First-principles data

Calculations on CaIrO3 (P6322) (at 6 GPa) with LDA yield a mean atomic volume of 12.4 Å3/atom. In the lab, CaIrO3 (Cmcm) at ambient pressure shows a volume of 11.31 Å³/atom (205 K, diffraction).

With HSE12s, we obtain for MnCdZn2 (I4/mmm) a calculated bandgap of 0.00 eV.

With PBEsol, we obtain for La3AuN3 (P4/mmm) (remark: without LO-TO splitting) a maximum zone-center phonon frequency (no LO-TO splitting) of 599 cm^-1.

Calculations on Al3BNP3 (Cm) (+2% biaxial strain in the (010) plane) with mBEEF yield a median photon energy hν for optical transitions of 5.434 eV.

Calculations on VScO3 (P63/mmc) with MACE-MPA-0 (machine-learned potential) yield a wavenumber of the lowest-lying optical phonon at the Brillouin zone centre (negative if imaginary) of 79.01 cm^-1.

With rev-vdW-DF2, we obtain for Ti2V2SSe7 (P3m1) a mean atomic volume of 20.6 Å3/atom.

With PET-OMat-S (machine-learned potential), we obtain for ZrPt8 (I4/mmm) a mean atomic volume of 16.0 Å3/atom.

Calculations on Nb8Ti (I4/mmm) (-1.2% biaxial strain in the (100) plane) with r2SCAN yield a unit-cell parameter c of 3.258 Å, a crystallographic density Dx of 8.250 g cm⁻³, an average nearest-neighbor distance ⟨dNN⟩ of 2.830 Å, a shortest center-to-vertex distance in the Ti coordination polyhedron of 2.849 Å, a distance from Ti to its farthest first-shell neighbor of 2.849 Å and an ε⊥ (normal to the (100) plane) of 1.276 %.